DFT results

Al3GaO6 (space group Cm, monoclinic)
functional: DFT (PBEsol)
volume: 9.8 Å³/atom

CdCl4Hg (space group C2/m, monoclinic)
functional: PBE+D3(BJ)
lowest optical phonon at the zone centre (negative if imaginary): 33.38 cm⁻¹
mean electronic relative permittivity: 3.837

Hf3O (space group P312, trigonal), in the unit cell of Ti3O
functional: DFT (PBEsol)
mean distance to the nearest neighbour: 2.109 Å
mean distance from the Hf site to its 2 nearest neighbours: 2.110 Å

InN5Sc4 (space group R-3m, rhombohedral)
functional: DFT (PBEsol)
hole mass (harmonic mean over directions): 0.394 m_e

Ga3AlAs4 (space group Amm2), -4.5% uniaxial strain along [001], other dimensions held
functional: DFT (PBE)
theoretical smallest direct gap: 0.595 eV
experiment: Ga0.75Al0.25As (alloy, F-43m): band gap 1.81 eV (film, 300 K, direct, reflectivity)

rocksalt scandium monosulfide (space group Fm-3m, cubic)
functional: r2SCAN meta-GGA
density of states within about 0.2 eV of the Fermi level: 0.521 states/eV per atom
mean Fermi velocity: 7.471 10⁵ m/s
shear modulus (Hill average): 58.09 GPa
Young's modulus (Hill average): 147.4 GPa
elastic constant C11: 253.8 GPa
elastic constant C12: 32.30 GPa

TaNbC2 (space group P4/mmm), +1.5% uniaxial strain along [110]
functional: WC+SOC
density of states within about 0.2 eV of the Fermi level: 0.345 states/eV per atom
mean Fermi velocity: 8.331 10⁵ m/s

GeIn3SbSe7 (space group P3m1), -1.5% biaxial strain in the (0001) plane
functional: rVV10
lattice constant a: 4.015 Å
lattice constant c: 22.41 Å
density: 5.794 g/cm³
mean distance to the nearest neighbour: 2.777 Å
shortest distance from Ge to its first shell of neighbours: 2.839 Å
longest distance from Ge to its first shell of neighbours: 2.856 Å

As3Ga4P (space group P3m1, trigonal), at 4.5 GPa
functional: DFT (PBE)
change in volume: -5.893 %

LiO6RbTa2 (space group R32, rhombohedral), in the unit cell of KLiTa2O6
functional: r2SCAN meta-GGA
mean electron mass: 0.49 m_e

FeInO3 (space group P63/mmc, hexagonal), ε_biax = -1% in the (0001) plane
functional: DFT (PBEsol)
volume: 11.1 Å³/atom
experiment: unstrained FeInO3 (P63/mmc): volume 11.67 Å³/atom (296 K, diffraction)

yttrium(III) oxide (space group R-3c, rhombohedral), ε_biax = -0.75% in the (0001) plane
functional: DFT (PBE)
remark: without LO-TO splitting
top optical phonon: 574 cm-1
experiment: unstrained Y2O3 (Ia-3): highest zone-centre phonon 592 cm⁻¹ (powder, Raman)

GaZn3 (space group Immm, orthorhombic), +2% biaxial (001) strain at constant perpendicular cell length
functional: DFT-LDA
density of states within about 0.2 eV of the Fermi level: 0.293 states/eV per atom
mean Fermi velocity: 13.04 10⁵ m/s

Ge2N2O (space group Cmc21, orthorhombic)
functional: DFT (PBEsol)
lowest optical phonon at the zone centre (negative if imaginary): 136.3 cm⁻¹

CuPd3 (space group Cmmm, orthorhombic), ε_biax = +0.8% in the (001) plane
functional: DFT (PBE)
remark: doubtful
energy relative to the unstrained cell: 1.384 meV/atom

BrClCsLi (space group R3m, rhombohedral), at 0.5 GPa
functional: WC
volume: 28.5 Å³/atom